DFT results

ordered Ga0.75Al0.25As0.75Sb0.25 (space group Cm) by PBEsol => hole conductivity effective mass (directional harmonic mean) 0.082 mₑ, Hill shear modulus 37.84 GPa, isotropic Young's modulus in the Voigt–Reuss–Hill (VRH) scheme 95.26 GPa, Poisson's ratio from the Hill-averaged bulk and shear moduli 0.259, HV (empirical estimate) 5.714 GPa
3R-InSe, 2D sheet, number of layers: 2 by r²SCAN+D3(BJ) => electron affinity (EA) 4.48 eV [measured: InSe (layered, R3m): electron affinity = 4.45 eV (few layers)]
Pt3CuAl4 (space group R3) by PBE => formation enthalpy -0.85 eV atom⁻¹
SnSb (space group I-4m2), (100)-oriented surface, 15.1 Å thick layer by PBE => average nearest-neighbor distance ⟨dNN⟩ 3.082 Å, slab thickness between the outermost nuclei 12.27 Å, shortest nearest-neighbor distance 3.026 Å
ZnAl2O4 spinel (space group Fd-3m) by PBE => mean atomic volume 9.8 Å3/atom [measured: volume = 9.46 Å³/atom (diffraction)]
ZnSiP2 (space group R3m) by PBE (remark: doubtful: it includes the strain energy of another functional's geometry) => formation enthalpy -0.20 eV atom⁻¹ [measured: ZnSiP2 (I-42d): formation enthalpy = -123.9 kJ/mol]
TaWS4 (space group P-6m2), tantalum-site lanthanum, 1/4 substitution by PBE+D3(BJ) => lattice parameter along the a axis 3.316 Å, c 12.05 Å, mean dopant–neighbour distance over the 6 closest atoms 2.681 Å, volumetric strain based on volume per atom 5.785 %
hexagonal CdH2O2 by HSE06@PBE => calculated maximum bandgap in the neighbourhood of the Fermi energy 3.297 eV, calculated occupied-unoccupied gap 3.297 eV [measured: CdH2O2 (P-3m1): band gap = 4.45 eV (nanostructure, 40 nm, optical absorption)]
InGa2N3 (space group Cmc21), (100)-oriented surface, 5.0 Å thick layer by PBEsol => electron affinity (EA) 4.82 eV
wurtzite MgTe (space group P63mc), (10-10)-oriented surface, 12.0 Å thick layer by PBE+D3(BJ) => calculated band gap Eg 2.43 eV [measured: bulk MgTe (β, wurtzite, P63mc): band gap = 3.49 eV (direct)]
BiSbSeTe2 (space group P2/m) by r²SCAN+rVV10 => calculated minimum direct energy gap 0.297 eV
MnFeTi2O6 (space group R3), titanium-site vanadium (site 2 of 2), 1/8 substitution by PBEsol (remark: not the ground state; doubtful: the average over energy may be far from the value at the Fermi level itself, and can even change the other way) => density of electronic states g(E) within roughly 0.4 eV on either side of the Fermi level 0.488 states/eV per atom, degree of spin polarisation around EF -55.09 %
RuIr (space group R-3m), (11-20)-oriented surface, 8.1 Å thick layer by LDA => electron work function 4.94 eV
MgAg2 (space group C2/m), neutral Ag vacancy (site 2 of 3), 36-atom cell, Ag-rich by AM05 (remark: doubtful: it includes the strain energy of another functional's geometry) => E_f 1.30 eV
α-GeTe, (11-20)-oriented surface, 10.5 Å thick layer by PBE => average nearest-neighbor distance ⟨dNN⟩ 2.733 Å, slab thickness between the outermost nuclei 8.344 Å, shortest nearest-neighbor distance 2.633 Å
Ge2Si5 (space group Imm2), neutral silicon interstitial, 28-atom simulation cell by PBEsol (remark: doubtful) => net spin magnetic moment per cell 0.236 Bohr magnetons, maximum atom-resolved spin moment 0.025 Bohr magnetons
TiNbC2 (space group R-3m), (10-10)-oriented surface, 5.4 Å thick layer by PBEsol => electron work function 4.05 eV
Hf4CN3 (space group Pm-3m) by PET-OMAD-S (machine-learned potential) => Hill shear modulus 170.1 GPa, isotropic Young's modulus in the Voigt–Reuss–Hill (VRH) scheme 419.0 GPa, energy relative to the composition-weighted average of HfN and HfC in their Fm-3m forms -51.66 meV per atom, Poisson's ratio from the Hill-averaged bulk and shear moduli 0.232, longitudinal sound velocity vl (polycrystalline) 5.945 km/s, polycrystalline shear wave velocity 3.514 km/s
α-GeSe (space group Pnma) by rev-vdW-DF2 => mean atomic volume 23.4 Å3/atom [measured: volume = 22.91 Å³/atom (diffraction)]
ordered Sn0.1Si0.4Ge0.5 (space group R3m) by PBEsol => density of electronic states g(E) within roughly 0.4 eV on either side of the Fermi level 0.079 states/eV per atom
ordered Sn0.75Ge0.25Te0.75S0.25Se, 2D sheet by PBEsol (remark: doubtful) => lattice parameter along the a axis 7.565 Å, lattice parameter b 13.16 Å
Na2MoO4 (space group I41/amd) by r²SCAN => calculated maximum bandgap in the neighbourhood of the Fermi energy 4.828 eV, calculated occupied-unoccupied gap 4.828 eV [measured: Na2MoO4 (Fd-3m): optical gap = 4.57 eV (absorption edge from [F(R)hv]^2 plot, UV-Vis diffuse reflectance)]
ZrTiNbN3 (space group Imm2), (010)-oriented surface, 8.8 Å thick layer by PBE => density of electronic states g(E) within roughly 0.2 eV on either side of the Fermi level 0.489 states/eV per atom
HfNbTiGeO8 (space group P222) by r²SCAN (remark: doubtful) => density of electronic states g(E) within roughly 0.4 eV on either side of the Fermi level 0.217 states/eV per atom, degree of spin polarisation around EF 99.54 %